First-principles data

1. NbMnH7 [C2/c]: DFT (r2SCAN) volume 9.8 Å³/atom
2. CsHgGaF6 [Pmmm]: r2SCAN+rVV10 shear modulus 15 GPa, Young's modulus 41 GPa
3. LaPt4Si [P6/mmm]: DFT (r2SCAN) density 14.42 g/cm³, cohesive energy 6.21 eV/atom, states at Fermi level 0.41 per eV per atom
4. RbCoCl3 [Pm-3m], element: Co: PBEsol+U+V mean U by linear response 6.50 eV, mean V to the ligands by linear response 0.35 eV, d share of the valence-band top by PBEsol+U+V 2 %
5. iron(III) fluoride (FeF3) [Im-3]: DFT (r2SCAN) computed band gap 3.03 eV
6. CeCoRuAs2 [Cmme]: DFT (r2SCAN) bulk modulus 110 GPa
7. MgRh2H6 [I4/mmm], compare: mixture: RPBE against the same mixture energy in RPBE above the mixture of its competing phases 80 meV per atom
8. EuCl2 [Pnma]: DFT (r2SCAN) density 4.90 g/cm³, cohesive energy 4.34 eV/atom; vs experimental value: density 4.9 g/cm³ (PbCl2 type, 298 K, X-ray diffraction)
9. Ba5Pb11F32 [Pm]: PBE0 computed least direct gap 6.74 eV, density 7.21 g/cm³, energy above competing phases 26 meV/atom
10. RbCdAs [P-6m2]: r2SCAN+rVV10, from the elastic constants longitudinal sound speed of a polycrystal 3.41 km/s, shear sound speed of a polycrystal 1.99 km/s, Debye temperature from the elastic constants 201 K
11. defect chalcopyrite mercury gallium selenide [I-4]: r2SCAN+rVV10 computed band gap 1.41 eV; vs experimental value: band gap 1.95 eV
12. barium copper sulfur fluoride (BaCuSF) [P4/nmm]: r2SCANh computed band gap 2.60 eV; vs experimental value: band gap 3.2 eV (optical measurement)